Calculated properties

Q: What does PBEsol give for Ni<sub>9</sub>Rh<sub>2</sub>Cr (P4/mmm)?
A: The density of electronic states g(E) within roughly 0.4 eV on either side of the Fermi level is 1.705 states/eV per atom, the spin polarisation of the electronic states near the Fermi level is 4.61 %, the G<sub>VRH</sub> is 106.5 GPa, the Young's modulus (Voigt–Reuss–Hill average) is 277.9 GPa, the stiffness matrix element C11 is 324.2 GPa and the stiffness matrix element C12 is 197.1 GPa.

Task: estimate the r2SCAN result for Al<sub>5</sub>Rh<sub>6</sub>Ta (Cmmm).
Answer: density of electronic states g(E) within roughly 0.4 eV on either side of the Fermi level 0.551 states/eV per atom

Task: estimate the PBEsol result for Cu<sub>4</sub>Ti<sub>2</sub>ZrHfSi<sub>8</sub> (I4mm).
Answer: density of electronic states g(E) within roughly 0.4 eV on either side of the Fermi level 0.399 states/eV per atom

Task: estimate the LDA result for CTe2 (Ibam) (at 6 GPa).
Answer: density of electronic states g(E) within roughly 0.4 eV on either side of the Fermi level 0.405 states/eV per atom

Task: estimate the MS0 result for Au<sub>4</sub>Cr (C2/m).
Answer: density of electronic states g(E) within roughly 0.4 eV on either side of the Fermi level 0.414 states/eV per atom and largest local spin magnetic moment μ<sub>spin</sub> 3.699 μ_B
Measurements on Au4Cr (Au4X structure, I4/m) find an ordered moment of 3.2 μB (for Cr, literature magnetic measurement).

Task: estimate the r2SCAN result for triiron boride (I-42m) (-1.5% biaxial strain in the (001) plane).
Answer: density of electronic states g(E) within roughly 0.4 eV on either side of the Fermi level 0.537 states/eV per atom, spin polarisation of the electronic states near the Fermi level -27.00 % and largest local spin magnetic moment μ<sub>spin</sub> 2.373 μ_B

Task: estimate the r2SCAN result for Ag<sub>3</sub>MnSe<sub>4</sub> (I-42m) (spins alternating (101) planes).
Answer: density of electronic states g(E) within roughly 0.4 eV on either side of the Fermi level 0.489 states/eV per atom and largest local spin magnetic moment μ<sub>spin</sub> 2.941 μ_B

Task: estimate the r2SCAN-L result for RuMnNb<sub>4</sub> (Pmmn).
Answer: density of electronic states g(E) within roughly 0.4 eV on either side of the Fermi level 0.700 states/eV per atom

Q: What does PBEsol give for CuFeAg<sub>2</sub>P<sub>2</sub>O<sub>8</sub> (P-4) (on the lattice of Ag2FeCuAs2O8) (remark: doubtful)?
A: The density of electronic states g(E) within roughly 0.4 eV on either side of the Fermi level is 0.234 states/eV per atom and the spin polarisation of the electronic states near the Fermi level is -85.55 %.

Task: estimate the rVV10 result for Ti<sub>3</sub>Zr<sub>3</sub>C<sub>2</sub>N<sub>4</sub> (Pmm2) (+2.4% uniaxial strain along [010]).
Answer: density of electronic states g(E) within roughly 0.4 eV on either side of the Fermi level 0.361 states/eV per atom

Q: What does PBEsol give for Ni<sub>2</sub>WTaHf<sub>2</sub>Si<sub>6</sub> (Cm) (remark: doubtful: the average over energy may be far from the value at the Fermi level itself, and can even change the other way)?
A: The density of electronic states g(E) within roughly 0.4 eV on either side of the Fermi level is 0.473 states/eV per atom.

Task: estimate the optB88-vdW result for Ga<sub>2</sub>CoO<sub>6</sub> (Pnnm) (spins ferromagnetic).
Answer: density of electronic states g(E) within roughly 0.4 eV on either side of the Fermi level 0.508 states/eV per atom, spin polarisation of the electronic states near the Fermi level -68.46 % and largest local spin magnetic moment μ<sub>spin</sub> 1.093 μ_B